Calculated properties

HgAg₂SiSTe₃ (space group Cm) by DFT (r2SCAN) => volume 29.4 Å³ per atom
PbZn2O3 (space group Immm) by hybrid DFT (HSE06) => volume 12.6 Å³ per atom
MoWTa₆ (space group Cmmm) by DFT-PBEsol => volume 17.0 Å³ per atom
C10H10Cl2HgN6O2 (space group P-1), at 4.5 GPa by rVV10 => volume 9.4 Å³ per atom; vs observed: C10H10Cl2HgN6O2 (P-1) at ambient pressure: volume 11.54 Å³/atom (298 K, diffraction)
C₁₆H₄F₆P₂Se₂ (space group P-1) by r2SCAN+D3(BJ) => volume 12.7 Å³ per atom
AlCo₂Ta₂P (space group I-42d) by SevenNet-0 (machine-learned potential) => volume 15.2 Å³ per atom
Hg₂CdMgSe₄ (space group I-42m), (110) plane strained biaxially by +3% by DFT (r2SCAN) => volume 29.5 Å³ per atom
Ga₄As₃Sb (space group P-43m) by SCAN0 (remark: doubtful: the cell isn't fully relaxed) => volume 23.8 Å³ per atom
GaCdCo₂Ir₂Ti₂ (space group P-4m2) by r2SCAN+rVV10 (remark: doubtful: the run may have ended in a false, metastable or unconverged electronic or spin state) => volume 13.8 Å³ per atom
BiNiAu₆ (space group P4/mmm) by HSE03 => volume 18.2 Å³ per atom
L12 TaCo3 (space group Pm-3m) by DFT (LDA) => volume 11.3 Å³ per atom; vs observed: volume 12.36 Å³/atom (diffraction)
Ga₇P₄Sb₃ (space group R3m), (11-20) plane strained biaxially by -1.5% by DFT (r2SCAN) => volume 23.3 Å³ per atom
CsRbSn2O3 (space group R-3m) by MACE-MPA-0+D3(BJ) (machine-learned potential) => volume 26.3 Å³ per atom
SnZnAu₂S₄ (space group I-42m) by DFT (LDA) => volume 21.9 Å³ per atom
Ga₂ScY₅O₂ (space group Amm2) by DFT-PBEsol => volume 19.7 Å³ per atom
NbSi2C3 (space group P3m1), at 9 GPa by DFT (r2SCAN) => volume 11.1 Å³ per atom